Ba6As2N in P21/c | r2SCAN+rVV10 | zz component of the As electric-field-gradient tensor in its principal axis system 3.98 ×10²¹ V/m² | quadrupole asymmetry parameter for arsenic 0.97 | magnitude of the As quadrupole coupling constant 29.9 MHz | highest ν_NQR(As) 17.2 MHz | zz component of the N electric-field-gradient tensor in its principal axis system -1.11 ×10²¹ V/m² | quadrupole asymmetry parameter for nitrogen 0.96
Fr2RbCeCl6 in Fm-3m, cubic | r2SCAN+U | net spin moment 0.10 μB/atom
C15H15N3OS in P-1 | r2SCAN+rVV10 | per-atom electron population of the occupied C(2p) states 2.8 | occupied C 2p band center relative to the valence band maximum -5.03 eV | per-atom electron population of the occupied H(1s) states 0.6 | occupied H 1s band center relative to the valence band maximum -6.12 eV | per-atom electron population of the occupied O(2p) states 4.7 | occupied O 2p band center relative to the valence band maximum -5.04 eV
Y2WC2 in P42/mnm, tetragonal | r²SCAN | per-atom electron population of the occupied Y(4d) states 2.1 | per-atom electron population of the occupied W(5d) states 4.7 | occupied W 5d band centre relative to EF -3.37 eV | per-atom electron population of the occupied C(2p) states 3.3 | occupied C 2p band centre relative to EF -3.61 eV
Sc2Ru3Zn in R-3m | r²SCAN (remark: metallic, and in good metals electrons carry most of the heat) | B/G 3.22 | longitudinal sound velocity 5.45 km s⁻¹ | S-wave velocity VS 2.55 km s⁻¹ | vm 2.87 km s⁻¹ | Debye temp. 338 K | κL,min 0.92 W/(m·K)
Rb2CdZn2O4 in C2/m | r²SCAN | per-atom electron population of the occupied Rb(4p) states 6.0 | occupied Rb 4p band center relative to the valence band maximum -10.60 eV | per-atom electron population of the occupied Cd(4d) states 9.9 | occupied Cd 4d band center relative to the valence band maximum -7.26 eV | per-atom electron population of the occupied Zn(3d) states 9.9 | occupied Zn 3d band center relative to the valence band maximum -5.22 eV
hexagonal gallium telluride | HSE06 | calculated VBM–CBM gap 0.90 eV [expt.: GaTe (P63/mmc): smallest direct gap = 1.45 eV (film, optical transmission)]
TaSbO4 in Cmc21, orthorhombic | HSE06 | calculated VBM–CBM gap 3.91 eV [expt.: TaSbO4 (Pna21): band gap = 3.7 eV (powder, diffuse reflectance)]